When orthorhombic ordered YAl$_{1.5}$In$_{1.5}$N$_4$ (Cmm2) is calculated with DFT (r2SCAN), the mean atomic volume is 14.0 Å^3/atom.
When cubic ordered In$_{0.25}$Ga$_{0.75}$Sb (P$\bar{4}$3m) is calculated with PET-MAD-S 1.6+D3(BJ) (machine-learned potential), the mean atomic volume is 29.9 Å^3/atom.
We ran PET-MAD-S 1.6 (machine-learned potential) on rhombohedral InAlNSb (R3m) and found that its mean atomic volume is 21.6 Å^3/atom.
We ran DFT (PBEsol) on orthorhombic PtGe$_2$ (Pnnm) and found that its mean atomic volume is 17.4 Å^3/atom. Experiment gives PtGe2 (Pnnm) a volume of 17.39 Å³/atom (diffraction).
When trigonal GaInAsBi (P3m1) is calculated with PET-OMat-S (machine-learned potential), the mean atomic volume is 31.6 Å^3/atom.
When orthorhombic SrSnO$_3$ (Imma) is calculated with DFT (PBE), the mean atomic volume is 13.7 Å^3/atom. Measurements on SrSnO3 (Pnma) find a volume of 13.07 Å³/atom (diffraction).
We ran MACE-MPA-0 (machine-learned potential) on cubic BeCo$_2$Si (Fm$\bar{3}$m) and found that its mean atomic volume is 9.6 Å^3/atom.
When cubic B$_4$SbAs$_3$ (P$\bar{4}$3m) is calculated with DFT-LDA, the mean atomic volume is 14.3 Å^3/atom.
When orthorhombic ZrRuP is calculated with DFT (PBEsol), the mean atomic volume is 15.0 Å^3/atom.
When MgAl2 (Cmcm) is calculated with DFT (PBE), the mean atomic volume is 18.3 Å^3/atom.
We ran DFT (r2SCAN) on LaCu2Si2 (I4/mmm) and found that its mean atomic volume is 17.0 Å^3/atom.
We ran MACE-MPA-0 (machine-learned potential) on orthorhombic WFeCo$_2$P$_2$ (Pmn2$_1$) and found that its mean atomic volume is 11.4 Å^3/atom.
When Fe2PtNiB2 (No. 42) is calculated with DFT (PBE), the mean atomic volume is 9.9 Å^3/atom.
We ran DFT (r2SCAN) on hexagonal K$_3$B$_2$Nb$_3$O$_{12}$ (P$\bar{6}$2m) and found that its mean atomic volume is 13.2 Å^3/atom. In experiments on it, the volume is 13.29 Å³/atom (diffraction).
We ran DFT (r2SCAN) on orthorhombic WO$_3$ (Cmcm) and found that its mean atomic volume is 14.0 Å^3/atom. Experimentally, WO3 (P21/c) has a volume of 13.24 Å³/atom (diffraction).
When orthorhombic InGaAlP$_3$ (Imm2) is calculated with PET-OMat-S (machine-learned potential), the mean atomic volume is 22.6 Å^3/atom.
We ran DFT (PBEsol) on InN and found that its mean atomic volume is 15.4 Å^3/atom. Measurements on it find a volume of 15.39 Å³/atom (diffraction).
When tetragonal Au$_2$Ge (I4$_1$/amd) is calculated with SevenNet-l3i5 (machine-learned potential) (remark: doubtful), the mean atomic volume is 20.1 Å^3/atom.
When rhombohedral GeSb$_2$SeTe$_3$ (R3m) is calculated with DFT-LDA, the mean atomic volume is 28.7 Å^3/atom.
When minrecordite (CaZnC$_2$O$_6$) is calculated with PBE+U, the mean atomic volume is 11.2 Å^3/atom.
We ran PET-OMat-S (machine-learned potential) on cubic MgTiAgTl (F$\bar{4}$3m) and found that its mean atomic volume is 19.7 Å^3/atom.
We ran DFT (PBEsol) on tetragonal CoPtNi (P4/nmm) and found that its mean atomic volume is 12.1 Å^3/atom.
When Zr2PbSi (Pmn21) is calculated with DFT (PBE), the mean atomic volume is 21.5 Å^3/atom.
When VNbO4 (I41md) is calculated with DFT (PBEsol), the mean atomic volume is 10.8 Å^3/atom.